Calculated properties

We ran GGA-PBEsol on ScCu2GaO4 (P-3m1) (-3% biaxial strain in the (0001) plane) and found that its strain energy Es is 17.89 meV/atom and its average in-plane stress (σxx + σyy)/2 (tensile > 0) is -8.197 GPa.

When Cu2InGaO4 (P-3m1) is calculated with GGA-PBEsol, the formation enthalpy is -1.2 eV per atom.

When NaNbO3 (R3m, rhombohedral) is calculated with LDA (VWN), the calculated band-gap energy is 2.2 eV. When NaNbO3 (Pbcm) is measured, the optical gap is 3.5 eV (at an unstated temperature, by electron energy-loss spectroscopy, on a polycrystal).

When Sr3TiMoO7 (I4mm, tetragonal) is calculated with GGA-PBE, the volume is 13 Å³ per atom.

We ran WC on CePd2P2 (I4/mmm, tetragonal) and found that its DOS within ~0.2 eV of EF is 1.184 states/eV per atom, its spin polarisation near the Fermi level is 59.21 % and its maximum spin magnetic moment on a single atom is 0.458 Bohr magnetons.

We ran GGA-PBEsol on Cd4ZnTe5 (Cm, monoclinic) and found that its formation enthalpy is -0.4 eV per atom.

We ran GGA-PBE on Ho2Co2Hg (P4/mbm) and found that its formation enthalpy is -0.3 eV per atom.

When In3As2Sb (P2/m, monoclinic) is calculated with GGA-PBEsol, the formation enthalpy is 0.0 eV per atom.